ZnInGaS₄ [#82] by DFT-r2SCAN → atomic volume 22.5 Å³ per atom
SrNb₂Cu₂ [#139] by r2SCAN+SOC → atomic volume 20.0 Å³ per atom
GaN by DFT (LDA) → atomic volume 11.2 Å³ per atom; vs lab value: volume = 11.52 Å³/atom (diffraction)
Hf₃Co₆Al₂In [#71] by HSEsol (remark: doubtful) → atomic volume 14.6 Å³ per atom
GeSi₈C [#160], under 8 GPa by SG4 → atomic volume 16.8 Å³ per atom
AlTe [#225] by PBEsol+D3(BJ) → atomic volume 23.3 Å³ per atom
Zr₃Sn [#194] by DFT (LDA) → atomic volume 21.0 Å³ per atom; vs lab value: Zr3Sn (Pm-3n): volume = 22.31 Å³/atom (diffraction)
RuNiSn₄ [#166] by DFT-r2SCAN → atomic volume 20.6 Å³ per atom